Simulation summary

DD-r2SCANH with spin-orbit coupling predicts that ordered BeGeAs1.5P0.5 (C2) has an excess of the smallest direct bandgap over the fundamental bandgap at the DD-r2SCANH level of 0.44 eV. r2SCAN meta-GGA predicts that V5PtZn2 (P-4m2) has an elastic shear modulus of 85 GPa and a Young's modulus of 220 GPa. r2SCAN+rVV10, without spin-orbit coupling, over all directions gives Ag2Cl8MgSn2 (Pnn2) a conduction-band effective mass of 0.97 m_0. r2SCAN meta-GGA predicts that Dy4Ge6Mg7 (C2/m) has an elastic shear modulus of 47 GPa and a Young's modulus of 115 GPa. r2SCAN+rVV10 gives ordered Mg0.2Hg0.8Se0.1S0.9 (P1) an atomic volume of 23 Å³ per atom. rev-vdW-DF2 predicts that Sb2Te3 (C2/m) has a net spin moment of 0.0 μB/atom. r2SCAN meta-GGA gives the (010) surface of HfTiSi3Se (Cmcm) a surface formation energy of 0.1 J m⁻². r2SCAN meta-GGA predicts that Li3N8O8Zr12 (R-3m) has an elastic shear modulus of 72 GPa and a Young's modulus of 185 GPa. r2SCAN meta-GGA predicts that Cd2LuRh2 (I4/mmm) has a bulk elastic modulus of 112 GPa. r2SCAN+rVV10 predicts that AlAs2Cs6Li5Se2Te2 (Pccm) has a volumetric mass density of 4.31 g/cm³, an E_compound − E_competing phases of 15 meV atom⁻¹ and a cohesive energy per atom of 2.98 eV atom⁻¹. r2SCAN meta-GGA gives the (013) AlNd2Ni2 surface (Immm) (ISPIN = 1) a vacuum work function of 3.2 eV. RPA, on RPBE's structures gives the (111) GaNiSi surface (F-43m) (sites: 2) an adsorption energy ΔE_ads of H at the random-phase approximation (RPA) level of -0.49 eV. r2SCAN+rVV10 predicts that the (0001) surface of beta-GaSe (P63/mmc) has an ionization potential of 5.7 eV. As measured, GaSe (P-6m2) has an ionisation energy of 5.4 eV (ultraviolet photoemission in ultrahigh vacuum). r2SCAN meta-GGA predicts that AsGaO4Sr3Zn (P4/nmm) has a volumetric mass density of 5.51 g/cm³, an E_compound − E_competing phases of 20 meV atom⁻¹ and a cohesive energy per atom of 4.63 eV atom⁻¹. r2SCAN meta-GGA gives the (100) N4ZnZr8 surface (I4/m) a surface formation energy of 1.8 J m⁻². r2SCAN meta-GGA predicts that Bi11Cu12GdS36Sr12 (Pm) has an atomic volume of 23 Å³ per atom.